Simulation summary

When monoclinic La4Ga2SiGe5 [C2] is calculated with vdW-DF2 (remark: doubtful: it includes the strain energy of another functional's geometry), the mixing enthalpy with respect to Imm2 La2GaSi3 and Imm2 La2GaGe3 is 3.531 meV per atom.
When rhombohedral BaMg2Bi2O8 [R-3] is calculated with GW (G₀W₀@HSE06), the theoretical direct band gap is 3.284 eV.
When monoclinic BiInTe3 [P21/m] is calculated with HSE06, the theoretical direct band gap is 1.065 eV.
We ran r²SCAN on TaSn2 [I4/mcm] and found that its volume is 22.3 A^3/atom. When TaSn2 (Fddd) is measured, the volume is 22.04 Å³/atom (diffraction).
We ran HSE12s on trigonal ZrTi3N2S2 [P3m1] and found that its density of states within about 0.2 eV of the Fermi energy is 0.346 states/eV per atom.
When tetragonal HfPdAl2 [P4/mmm] is calculated with PBEsol, the formation enthalpy is -0.60 eV/atom.
When monoclinic AuSe (gold monoselenide) [C2/m] is calculated with rVV10, the lattice parameter a is 8.148 Å, the b-axis lattice constant is 3.790 Å, the c is 6.598 Å, the calculated density is 9.417 g/cm³, the mean nearest-neighbor separation is 2.508 Å and the cell angle beta (conventional cell) is 107.2 degrees. Experimentally, it has a = 8.355, b = 3.663, c = 6.262 Å (X-ray diffraction, on the paper's own axes).
We ran HSEsol on monoclinic LiAg3In2Cl6 [C2] (remark: doubtful: it includes the strain energy of another functional's geometry) and found that its mixing enthalpy with respect to Immm Li2InCl3 and Immm Ag2InCl3 is 2.098 meV per atom.